[r²SCAN+U+rVV10] Mn₂O₂(TeO₃) [P1̄]: V/N = 13.1 Å³ per atom
[r2SCAN] Mo₈N₅ [P4̄m2]: V/N = 11.5 Å³ per atom
[r2SCAN] CePt8 [R-3m]: V/N = 18.3 Å³ per atom
[HSE06] GaAl₂N₃ [Cmc2₁]: V/N = 10.7 Å³ per atom
[r²SCAN+rVV10] ordered K₀.₅Li₀.₅YGeS₃ [P2₁/m]: V/N = 23.6 Å³ per atom
[r2SCAN] YIn₂SbO₇ [Cmcm]: V/N = 12.5 Å³ per atom
[r2SCAN] CaCo₂NiB₂ [Cmmm], non-spin-polarized: V/N = 10.7 Å³ per atom
[vdW-DF-cx] gamma-GaSe [R3m]: V/N = 24.5 Å³ per atom; vs measured: GaSe (P63/mmc): volume 24.24 Å³/atom (diffraction)
[r²SCANh] YInTe₂ [R3̄m]: V/N = 34.2 Å³ per atom
[r2SCAN] LuTa₂C₃ [Immm]: V/N = 11.9 Å³ per atom
[r2SCAN] Pd₂B [Pbcn]: V/N = 12.7 Å³ per atom; vs measured: Pd2B (Pnnm): volume 12.47 Å³/atom (diffraction)
[r2SCAN] ThNi5 [P6/mmm]: V/N = 13.7 Å³ per atom; vs measured: volume 13.96 Å³/atom (diffraction)
[r²SCAN0] strontium hafnate (SrHfO₃) [Pnma]: V/N = 13.5 Å³ per atom
[r2SCAN] LiAlGeSiN₄ [Pc]: V/N = 10.2 Å³ per atom
[HSEsol] Sn₂Ge₃O₈ [R3̄m]: V/N = 15.5 Å³ per atom
[r2SCAN] Sn₄SbTe₂ [R3̄m], non-spin-polarized: V/N = 33.2 Å³ per atom
[r²SCAN+rVV10] Cd14GeTe16 [P-42m]: V/N = 34.5 Å³ per atom
[rev-vdW-DF2] La₆GaTe₅ [P3̄m1]: V/N = 33.1 Å³ per atom
[r²SCANh] PtTe₁₅O₄₈ [R3̄]: V/N = 11.4 Å³ per atom
[r2SCAN] KCoGa₂ [Cmme]: V/N = 26.1 Å³ per atom
[r2SCAN] LiSc₁₂(NH)(NH₂)₅F₃₀ [P1]: V/N = 12.0 Å³ per atom
[r²SCAN+rVV10] ThNi₃ [R3̄m]: V/N = 14.6 Å³ per atom
[r²SCAN+rVV10] Ba₃Ge₂Si₂Te [P2₁/m]: V/N = 34.0 Å³ per atom
[r2SCAN] Ni₁₃Pd₂Al₄Si [P4/m]: V/N = 11.3 Å³ per atom